PbSn in I-4m2, at 4 GPa by PET-OMat-S (machine-learned potential) => average volume per atom 28.6 Å3/atom
γ-TiCu in P4/nmm, -1.6% uniaxial strain along [100] by EAM (force field) => average volume per atom 14.8 Å3/atom [lab value: unstrained TiCu (P4/nmm): volume 14.22 Å³/atom (diffraction)]
tetragonal perovskite BTO, at 2 GPa by PET-OMAD-S (machine-learned potential) => average volume per atom 12.5 Å3/atom [lab value: BaTiO3 (P4mm) at ambient pressure: volume 12.86 Å³/atom (diffraction)]
In2GaPAs2 in Cm, +1% uniaxial strain along [001] by DFT-PBEsol => average volume per atom 25.5 Å3/atom
Zr2HfTaGe4 in #47, +1% biaxial strain in the (010) plane by PET-OMAD-S (machine-learned potential) => average volume per atom 18.2 Å3/atom
Hf2ZrTaSi4 in Pmmm, at 12 GPa by DFT-PBE => average volume per atom 15.9 Å3/atom
Ga2TiO5 in #15, +0.8% uniaxial strain along [010] by DFT-PBE => average volume per atom 10.6 Å3/atom
magnesium germanium nitride (MgGeN2) in #156 by DFT (r2SCAN) => average volume per atom 11.9 Å3/atom
Mg2Zn3S4Se in R3m, +3% biaxial strain in the (0001) plane by PET-MAD-S 1.6 (machine-learned potential) => average volume per atom 22.3 Å3/atom
YHg in #221 by DFT-PBEsol => average volume per atom 24.6 Å3/atom [lab value: volume 24.96 Å³/atom (diffraction)]
Rb2Ca2AsSb in #99, +0.5% biaxial strain in the (001) plane by MACE-MPA-0 (machine-learned potential) => average volume per atom 37.6 Å3/atom
SrAl2ZrO6 in #123, at 3 GPa by DFT-PBEsol => average volume per atom 9.8 Å3/atom
2H-WSSe by optB88-vdW => average volume per atom 19.9 Å3/atom
InGa3Te2Se2 in P3m1, -0.8% biaxial strain in the (0001) plane by PBE+D3(BJ) => average volume per atom 28.1 Å3/atom
CaPbTi2O6 in P4/mmm, at 8 GPa by CHGNet 0.3.0 (machine-learned potential) => average volume per atom 11.6 Å3/atom
Mg2Ag3In3 in #187 by DFT (LDA) => average volume per atom 19.0 Å3/atom
Ga2Sb3N4As in #44 by DFT (LDA) => average volume per atom 16.6 Å3/atom
rhombohedral germanium telluride, at 1.5 GPa by DFT-PBEsol => average volume per atom 25.3 Å3/atom [lab value: GeTe (Fm-3m) at ambient pressure: volume 27.16 Å³/atom (diffraction)]
nickel (Ni) by DFT (r2SCAN) => average volume per atom 10.5 Å3/atom [lab value: volume 10.94 Å³/atom (293 K, diffraction)]
CuPt-ordered InGaSb2, -1% uniaxial strain along [0001] by PET-OMAD-S (machine-learned potential) => average volume per atom 31.4 Å3/atom
TaTiWMo in #59, +1.5% uniaxial strain along [100] by MACE-MPA-0 (machine-learned potential) => average volume per atom 16.6 Å3/atom
Ga4TeSe3 in #156, +2.25% uniaxial strain along [11-20] by DFT (LDA) => average volume per atom 25.4 Å3/atom
Be2Ir4GaAl in #166, +0.8% biaxial strain in the (0001) plane by DFT-PBEsol => average volume per atom 12.4 Å3/atom
CdZn4SeTe4 in #166 by DFT-PBEsol => average volume per atom 22.6 Å3/atom
Mg2CdCaSe4 in #8, +3% biaxial strain in the (001) plane by DFT (r2SCAN) => average volume per atom 29.6 Å3/atom
Hg2AsI in #156 by DFT-PBE => average volume per atom 36.6 Å3/atom
gamma-Fe2SiO4 in Fd-3m by DFT-PBE => average volume per atom 10.0 Å3/atom [lab value: volume 9.98 Å³/atom (296 K, diffraction)]
CsAuBr2Cl in Cm by DFT-PBEsol => average volume per atom 31.8 Å3/atom
lutetium tantalate (LuTaO4) in #65 by DFT-PBEsol (remark: doubtful) => average volume per atom 12.6 Å3/atom [lab value: LuTaO4 (P2/c): volume 11.92 Å³/atom (diffraction)]
Ca3Ag3P2Bi in #174 by DFT-PBE => average volume per atom 22.4 Å3/atom
MgCu2TiTe4 in I-4 by DFT-PBE => average volume per atom 29.3 Å3/atom
Mg3ZnO4 in #65 by DFT-PBE => average volume per atom 9.7 Å3/atom